| Crystal | Symmetry | System | Method | Computed smallest direct gap [eV] | experimental value |
|---|---|---|---|---|---|
| Cl2I2NaSb | P3m1, No. 156 | at 3 GPa | HSE06@PBE | 2.387 | - |
| Al3BGa2N6 | Cm, No. 8 | - | LDA | 3.168 | - |
| ordered Hf0.5Zr0.5O2 | Cmmm, No. 65 | -0.8% uniaxial strain along [001] | HSE06@PBE | 5.623 | - |
| beta-AlGaO3 | - | +1.5% biaxial strain in the (001) plane | PBE0@PBE | 5.769 | AlGaO3 (alloy, R-3c): band gap 6.45 eV (film, XPS energy-loss onset) |
| CdMgSSe | P3m1 | +1.5% uniaxial strain along [1-100], other dimensions held | HSE06 | 2.115 | - |
| h-BaO3Ti | - | - | HSE06 | 3.264 | BaO3Ti (tetragonal, P4mm): smallest direct gap 3.13 eV (single crystal, 298 K, from k^2 extrapolation, optical absorption edge) |
| BaO6PbZr2 | Pmm2, No. 25 | - | HSE06@PBE | 5.066 | - |
| ordered GaP0.5As0.5 | P3m1, No. 156 | at 4.5 GPa | r2SCAN | 1.454 | GaP0.5As0.5 (alloy, F-43m): smallest direct gap 2.04 eV (polycrystal, 1e+17 carriers per cm³, 300 K, electroreflectance) |
| ordered Hf0.75Zr0.25O2 | Cmmm, No. 65 | - | HSE06@PBE | 5.424 | - |
| Cs2P2Si | Ibam, No. 72 | -1.5% uniaxial strain along [010], other dimensions held | PBE | 1.614 | - |
| CdHfAs2O8 | I-4m2 | -2.4% biaxial strain in the (001) plane | HSE06@PBE | 5.206 | - |
| orthorhombic GeSe | - | - | GW (G0W0@PBEsol) | 1.237 | smallest direct gap 1.15 eV (single crystal, room-temperature absorption) |
| HgSe6Zn5 | Pm, No. 6 | -1% biaxial strain in the (001) plane | LDA | 0.563 | - |
| BGaO2S | Ima2, No. 46 | +1.2% shear strain between [010] and [001] | HSE06@PBE | 3.394 | - |
| O3SrTi | P4mm, No. 99 | - | HSE06 | 3.776 | O3SrTi (cubic perovskite, Pm-3m): smallest direct gap 3.75 eV |
| MoSTe | R3m | - | LDA | 1.226 | - |